HSE06 gives Sn3O4 in P21/c a theoretical band gap of 2.49 eV. In experiments on Sn3O4 (P21/c), the band gap is 2.61 eV (nanostructure, diffuse reflectance).
r²SCAN+rVV10 predicts that BaCuTeF in P4/nmm, no. 129 has a volume of 22.5 Å³ per atom.
PBE gives CsGaSn5 in I-4m2, no. 119 a net moment of 0.00 μB per atom.
anisotropic Eliashberg theory in PBEsol gives Ta2Nb in P-3m1, no. 164 a superconducting temperature by anisotropic Eliashberg theory of 8.0 K.
r²SCAN predicts that AlF3 in Imma has a density of 2.92 g/cm³, an energy above competing phases of 46 meV/atom and a cohesive energy of 5.38 eV/atom. Experimentally, AlF3 (R-3c) has a cohesive energy of 5.35 eV per atom (heats of formation). Experimentally, AlF3 (trigonal, R-3c) has a density of 3.1 g/cm³.
PBEsol gives rock-salt ZrN a mean linear thermal expansion at 300 K in the full quasi-harmonic approximation by PBEsol of 6.6 10⁻⁶/K and a share of the other modes' expansion at 300 K that stiffening modes cancel, by PBEsol of 0.0 %. In experiments on ZrN (Fm-3m), the linear thermal expansion coefficient is 7.24 10⁻⁶/K (fcc).
HSE06+D3 predicts that GaSeBr in Pnma, no. 62 has a theoretical band gap of 3.24 eV.
r²SCAN predicts that AgScSe2 in P3m1, no. 156 has an electronic permittivity by r2SCAN of 8.45.
r²SCAN predicts that LiSn in Imma, no. 74 has a net moment of 0.00 μB per atom.
r²SCAN gives Rb2(N3)I in P4/mbm, no. 127 an electronic permittivity of 2.80.
HSE06 gives KAgSe in P63/mmc a theoretical band gap of 1.13 eV.
r²SCAN gives Nb2Ga7C in R-3m, no. 166 a volume of 16.4 Å³ per atom.
PBEsol predicts that CaCd2 in Imma, no. 74 has a resistivity at 300 K of 20.8 μΩ cm.
r²SCAN predicts that Li2ZrF6 in P-31m, no. 162 (remark: without LO-TO splitting) has a top optical phonon of 579 cm⁻¹.
PBEsol gives MgIr4GaAl2 in P4/mmm, no. 123 a phonon-limited resistivity at 300 K along the best direction of 1.97 μΩ cm, a ratio of the highest to the lowest resistivity by direction of 1.08, a phonon-limited resistivity at 77 K by Ziman's formula of 0.31 μΩ cm, a rise of the phonon-limited resistivity with temperature at 300 K of 0.38 % per K, a Drude lifetime of the electrons at 300 K of 76.5 fs and a plasma energy in PBEsol of 5.57 eV.
r²SCAN+rVV10 predicts that BaCu5AgP2 in P4/mmm has a density of 6.98 g/cm³, an energy above competing phases of 19 meV/atom, a cohesive energy of 4.05 eV/atom and a states at Fermi level of 0.20 per eV per atom.
PBEsol predicts that Mg2IrH2 in Cmcm, no. 63 has a density of 6.21 g/cm³ and a states at Fermi level of 0.14 per eV per atom.
PBEsol gives ThAl3 in P63/mmc a resistivity at 300 K of 16.7 μΩ cm.
r²SCAN+D4 gives AsOBr in P2_1, no. 4 a density of 3.52 g/cm³ and an energy above competing phases of 39 meV/atom.
r²SCAN+rVV10 gives CrSnSe2 in Cmcm, no. 63 an energy of formation of -0.41 eV per atom.
HSE06 gives Cs4Sn2Te7 in C2/c, no. 15 a theoretical band gap of 1.94 eV.
PBEsol predicts that Pt3Cd in Pm-3m, no. 221 has a rise of the phonon-limited resistivity with temperature at 300 K of 0.35 % per K.
r²SCAN predicts that Ti2CCl2 MXene has a volume of 16.0 Å³ per atom.
HSE06 gives TlC4N3 in P-1, no. 2 a theoretical band gap of 3.82 eV.